Computed values

MACE-MPA-0 (machine-learned potential) predicts that orthorhombic ordered In0.5Ga0.5Se0.25Te0.75 (space group #42) has a formation energy of -0.3 eV per atom. DFT-PBE gives cubic perovskite BaTiO3 (optimization started from an orthorhombic Pmmm cell) a volume of 13 Å³ per atom. As measured, BaTiO3 (Pm-3m) has a volume of 12.89 Å³/atom (diffraction). DFT-r2SCAN predicts that hexagonal LuIn2GaO6 (space group #187) has a bulk modulus of 172 GPa. rev-vdW-DF2 gives rhombohedral SnZnS2 (space group #160) a mean electron effective mass of 0.44 electron masses. HSE06@PBE gives tetragonal ordered HfSn0.5Si0.5O4 (space group #119) a calculated smallest direct gap of 5.366 eV. GFN1-xTB (tight binding) gives orthorhombic ordered GaP0.25As0.75 (space group #38) a volume of 24 Å³ per atom. DFT-PBEsol predicts that tetragonal HfZrGeTiO8 (space group #82) has a lowest optical phonon at the zone centre (negative if imaginary) of 136.2 cm⁻¹ and a mean electronic relative permittivity of 5.429. DFT-r2SCAN gives beta-MoGe2 (space group I4/mmm) (+1.2% shear strain between [100] and [001]) a calculated band gap of 0.0 eV. As measured, unstrained MoGe2 (phase not stated) has a band gap of 0 eV (metallic, no gap). DFT-PBE gives ZrSi2N4 (space group Pm) (-3.6% uniaxial strain along [010]) a volume of 12 Å³ per atom. PBE+D3 gives orthorhombic ordered In0.75Al0.25P0.75As0.25 (space group #39) (-1% axial strain in the [010] direction) a calculated smallest direct gap of 0.894 eV. DFT-PBEsol gives tetragonal ordered Zr0.5Ti0.5CoBi (space group #115) a bulk modulus of 135 GPa. DFT-PBE predicts that monoclinic SrTaNb2C6 (space group #8) ((010)-plane biaxial strain: -2.4%) has a lattice constant a of 6.749 Å, a lattice constant b of 11.82 Å, a lattice constant c of 3.276 Å, a density of 7.048 g/cm³, a mean distance to the nearest neighbour of 1.724 Å and a shortest distance from Sr to its first shell of neighbours of 2.676 Å. rev-vdW-DF2 gives hexagonal BN ((0001)-plane biaxial strain: +1.5%) (remark: doubtful) a hole mass (harmonic mean over directions) of 0.949 m_e. DFT-PBE gives D022-TiGa3 ((100)-plane biaxial strain: +1.6%) a density of states within about 0.2 eV of the Fermi level of 0.347 states/eV per atom, a mean Fermi velocity of 5.682 10⁵ m/s, an energy relative to the unstrained cell of 4.671 meV/atom and a mean in-plane stress, positive in tension of 2.682 GPa. revPBE+D3(BJ) gives rhombohedral ordered Cd0.5Zn0.5Te (space group #160) (+1.12% shear, axes [1-100] and [11-20]) a mean electron effective mass of 0.08 electron masses. DFT (LDA) gives hexagonal VZrS2Te2 (space group #187) (remark: doubtful) a volume of 20 Å³ per atom.